* SrPt2ZnGe, (100)-oriented film, thickness: approx. 9 Å, indexing: ordered cell: DFT-PBEsol theoretical VBM–CBM gap 0.0 eV
* (100)-oriented Ga5P3As2 surface in C2, thickness t = 4.4 Å: DFT-PBEsol theoretical VBM–CBM gap 0.2 eV; vs experiment: bulk GaAs0.4P0.6 (alloy, F-43m): band gap 2.1 eV (300 K)
* (11-20)-oriented Ta7Mo surface in R-3m, thickness t = 4.6 Å: DFT-r2SCAN (remark: doubtful) DOS within ~0.2 eV of EF 1.295 states/eV per atom
* LaAg5Zn7 in C2, neutral V_Zn center (next to 5 Ag, 2 La and 5 Zn), cell size N_atoms = 26: DFT-HSE06 DOS within ~0.4 eV of EF 0.367 states/eV per atom
* VIr5 in Cmmm, (010) surface, 11.4 Å film: r2SCAN+SOC (remark: doubtful: it includes the strain energy of another functional's geometry) surface energy per unit area 2.8 J m⁻²
* SrZrPdTe3 in P21/m: DFT-PBEsol G_VRH 25.10 GPa, VRH Young's modulus 64.69 GPa, Poisson's ratio (Hill) 0.288, polycrystalline P-wave velocity 3.500 km s⁻¹, S-wave velocity of the polycrystalline material 1.909 km s⁻¹, elastic Debye temperature θD 211.7 K
* Ba2Ta2O7 in C2/m: DFT (LDA) (remark: doubtful: it includes the strain energy of another functional's geometry) E_form -3.2 eV atom⁻¹
* Si5Ge4Sn in C2, neutral Sn_Si center (next to 1 Ge, 2 Si and 1 Sn), cell size N_atoms = 40: DD-r2SCANH+SOC theoretical widest gap in the density of states around EF 0.811 eV, theoretical E_LUMO − E_HOMO 0.811 eV